First-principles data

[DFT-HSE06] CdSnSeO6 in P312 (remark: without LO-TO splitting): highest Γ-point phonon frequency = 708 cm⁻¹
[r2SCAN+rVV10] HfMn₂S₆ in P-3m1 (remark: without LO-TO splitting): highest Γ-point phonon frequency = 365 cm⁻¹
[DFT-r2SCAN] SrNiSeO₆ in P312 (remark: without LO-TO splitting): highest Γ-point phonon frequency = 723 cm⁻¹
[DFT-r2SCAN] Ta2W2Mo in I4mm, +3% uniaxial strain along [100], other dimensions held (remark: without LO-TO splitting): highest Γ-point phonon frequency = 240 cm⁻¹
[DFT-PBEsol] fluorite thorium(IV) oxide, at 12 GPa (remark: without LO-TO splitting): highest Γ-point phonon frequency = 487 cm⁻¹; vs experimental value: ThO2 (Fm-3m) at ambient pressure: highest zone-centre phonon = 465.7 cm⁻¹ (Raman)
[DFT-r2SCAN] PbHg5S2Te4 in P3m1 (remark: without LO-TO splitting): highest Γ-point phonon frequency = 240 cm⁻¹
[rVV10] SnPtS3Se in Cm, +3% uniaxial strain along [001] (remark: without LO-TO splitting): highest Γ-point phonon frequency = 299 cm⁻¹
[DFT-PBEsol] Fr₂LuAgBr₆ in Fm-3m, -0.75% uniaxial strain along [110] (remark: without LO-TO splitting): highest Γ-point phonon frequency = 185 cm⁻¹